Simulation summary

When ZnSe (F-43m) is measured, the volume is 22.76 Å³/atom (diffraction).
Task: estimate the PBEsol+D3(BJ) result for zinc monoselenide (ZnSe) in No. 136.
Answer: average volume per atom 23 Å³ per atom